Computed values

When maricite sodium manganese(II) phosphate is calculated with DFT-PBEsol (remark: not the ground state), the average volume per atom is 12 A^3/atom. Measurements on it find a volume of 11.46 Å³/atom (diffraction). We ran PBE+U on Pb2SnTiO6 (P4/mmm) and found that its average volume per atom is 13 A^3/atom. We ran rVV10 on cobalt diiodide (CoI₂) (No. 12) and found that its average volume per atom is 28 A^3/atom. When BaFe₂HfO₆ (No. 146) is calculated with PET-OMat-S (machine-learned potential), the average volume per atom is 13 A^3/atom. We ran DFT-r2SCAN on ZrTi2 (P6/mmm) (+0.5% biaxial strain in the (0001) plane) and found that its average volume per atom is 19 A^3/atom. We ran GFN1-xTB (tight binding) on In7NP3As3 (Imm2) (+0.75% biaxial strain in the (001) plane) and found that its average volume per atom is 26 A^3/atom. We ran DFT-PBEsol on Cd₃MgZn₂O₆ (No. 157) (+1% uniaxial strain along [11-20]) and found that its average volume per atom is 14 A^3/atom. We ran DFT-PBEsol on Pb₅C₃ (No. 25) and found that its average volume per atom is 23 A^3/atom. When PbNaO₂ (No. 123) is calculated with DFT-r2SCAN, the average volume per atom is 14 A^3/atom. We ran DFT-r2SCAN on RbLaOSe (No. 25) and found that its average volume per atom is 32 A^3/atom. When YScAl₂N₄ (No. 25) (-3% biaxial strain in the (001) plane) is calculated with DFT-PBE, the average volume per atom is 10 A^3/atom. When LiCr₂F₇ (No. 15) is calculated with PBE+U, the average volume per atom is 12 A^3/atom. We ran DFT-PBE on TiZn₂ (No. 194) and found that its average volume per atom is 15 A^3/atom. Measurements on it find a volume of 15.19 Å³/atom (diffraction). When In4C2TeSe (R3m) is calculated with PET-OMAD-S (machine-learned potential), the average volume per atom is 23 A^3/atom. When gallium(III) phosphide (GaP) (No. 166) is calculated with GFN1-xTB (tight binding), the average volume per atom is 24 A^3/atom. As measured, GaP (F-43m) has a volume of 20.24 Å³/atom (diffraction). We ran DFT-PBE on CaBe2CS (P3m1) (+1.2% biaxial strain in the (0001) plane) and found that its average volume per atom is 13 A^3/atom.